Calculated properties

Within r2SCAN meta-GGA, Hg3Ga [P63/mmc, #194] is found to have an average volume per atom of 24.2 Å3/atom.

Within MACE-MPA-0 (machine-learned potential), hexagonal nickel sulphide (+1% equibiaxial strain in (0001)) is found to have an average volume per atom of 13.6 Å3/atom. In experiments on unstrained NiS (P63/mmc), the volume is 13.71 Å³/atom (300 K, diffraction).

Within GGA-PBEsol, Cu2CoSnTe4 [C2, #5] is found to have an average volume per atom of 27.0 Å3/atom.

Within revPBE, Ge5HfN8 [Pm, #6] is found to have an average volume per atom of 13.7 Å3/atom.

Within PET-OMAD-S+D3(BJ) (machine-learned potential), MgCd2Zn3Se6 [P31m] (+1.2% uniaxial strain along [1-100]) is found to have an average volume per atom of 24.1 Å3/atom.

Within SevenNet-l3i5 (machine-learned potential), SiSn [R-3m, #166] is found to have an average volume per atom of 27.5 Å3/atom.

Within MACE-MPA-0 (machine-learned potential), MgZnO2 [R-3m, #166] (-1% equibiaxial strain in (0001)) is found to have an average volume per atom of 9.8 Å3/atom.

Cd3P2 (tricadmium diphosphide) [Pn-3m, #224] was studied in PET-OMat-S (machine-learned potential), where its average volume per atom equals 24.7 Å3/atom. When it is measured, the volume is 22.25 Å³/atom (diffraction).

Cd4SSe2Te [Pm] (+1.5% biaxial strain in the (010) plane) was studied in PET-MAD-S 1.6 (machine-learned potential), where its average volume per atom equals 29.8 Å3/atom.

Within GGA-PBE, V6PtPd [P4/mmm, #123] (-1% equibiaxial strain in (001)) is found to have an average volume per atom of 13.8 Å3/atom.

Within rVV10, Al2B2N3As [Pmm2, #25] (2 GPa) is found to have an average volume per atom of 13.5 Å3/atom.

ZrSiO4 (zirconium(IV) silicate) [P-4m2, #115] was studied in SevenNet-0 (machine-learned potential), where its average volume per atom equals 10.5 Å3/atom. In the lab, ZrSiO4 (I41/amd) shows a volume of 10.94 Å³/atom (diffraction).

Mg2BiBr [R3m, #160] was studied in DFT-LDA, where its average volume per atom equals 31.7 Å3/atom.

Within PET-OMat-S (machine-learned potential), HgZnS2 [P3m1] (at 3 GPa) is found to have an average volume per atom of 22.3 Å3/atom.

Th2Ga [I4/mcm] was studied in PET-MAD-S 1.6 (machine-learned potential), where its average volume per atom equals 27.3 Å3/atom. In the lab, it shows a volume of 27.75 Å³/atom (diffraction).

tetragonal barium metatitanate was studied in GGA-PBEsol, where its average volume per atom equals 12.7 Å3/atom. In experiments on it, the volume is 12.85 Å³/atom (diffraction).

SnSi3O8 [Cmmm, #65] (+2% equibiaxial strain in (001)) was studied in rigid-ion Morse (force field), where its average volume per atom equals 9.4 Å3/atom.

Ni3Sn2Bi2 [Cm, #8] was studied in SevenNet-0 (machine-learned potential), where its average volume per atom equals 19.8 Å3/atom.

NiAgCu2 [P-3m1, #164] was studied in DFT-LDA, where its average volume per atom equals 12.1 Å3/atom.

Within vdW-DF2, Pd2Au3Ag [C2/m] (-0.5% biaxial strain in the (001) plane) is found to have an average volume per atom of 19.4 Å3/atom.

GeSb2S4 [R3m] was studied in DFT-LDA, where its average volume per atom equals 21.6 Å3/atom.

Within RPBE, Ag2PbGeSe4 [I-4, #82] is found to have an average volume per atom of 32.1 Å3/atom.

Within GGA-PBE, Pt (platinum) is found to have an average volume per atom of 15.7 Å3/atom. Experiment gives it a volume of 15.09 Å³/atom (diffraction).

Within r2SCAN+D3(BJ), K3In3Bi2 [P-6m2] (remark: doubtful: the k-mesh, or the interpolation on it, may be too coarse) is found to have an average volume per atom of 36.9 Å3/atom.